1. WS<sub>2</sub> (tungsten disulfide) (P6<sub>3</sub>/mmc), two-dimensional crystal, 2 layers thick: LDA electron affinity 4.2 eV [experiment: WS2 (R3m): electron affinity = 3.62 eV (film, 1 layer, inverse photoemission with UPS)]
2. Ga2AlPAs2 (Cm), (010) surface, 4.0 Å film: PBEsol electron affinity 3.8 eV